Calculated properties

| Crystal | Space group | Case | Theory | Remark | Work function Φ [eV] | measured |
|---|---|---|---|---|---|---|
| TaNb4Ru5 | P4/m | (101) surface, 11.2 Å film | DFT-HSE06 | - | 3.8 | - |
| TiPt3 | I4/mmm | (100) surface, 9.7 Å film | DFT-HSE06 | - | 4.6 | TiPt3 (Pm-3m): work function 5.02 eV (single crystal, (111) face, ultraviolet photoelectron spectroscopy) |
| AgCu5 | Amm2, No. 38 | (010) slab, film 5.3 angstroms in thickness | HISS | - | 4.2 | - |
| NbRuCo | - | (11-20) film, about 8 Å thick, with Cu for the outermost Co | optPBE-vdW | - | 5.0 | - |
| GaAl2P2Sb | I-4m2 | (100) surface, 6.0 Å film | r2SCAN+SOC | - | 5.1 | - |
| MoMnGaC | P-3m1, No. 164 | (11-20) slab, film 5.9 angstroms in thickness | DFT-PBEsol | - | 4.1 | - |
| Nb2CSTe | P3m1, No. 156 | 2D slab, 1 ML | HSE06+D3(BJ) | doubtful | 5.7 | - |
| Sr2ZnPAs | - | (100)-cut slab, ~14 Å thick, indexed on the ordered crystal's axes, outermost P replaced by Bi | DFT-r2SCAN | - | 3.2 | - |
| Ag5Cu4 | Fmm2 | (010) surface, 11.8 Å film | DFT-PBEsol | - | 4.4 | - |
| MnCo3 | I4/mmm | (100) surface, 5.2 Å film | HSEsol | doubtful | 4.1 | - |
| RhCu4Zn5 | P4/mmm, No. 123 | (101) slab, film 8.7 angstroms in thickness | HSEsol | - | 4.3 | - |
| CaPt3Si | I4mm, No. 107 | (100) slab, film 4.0 angstroms in thickness | DFT-PBEsol | doubtful | 4.4 | - |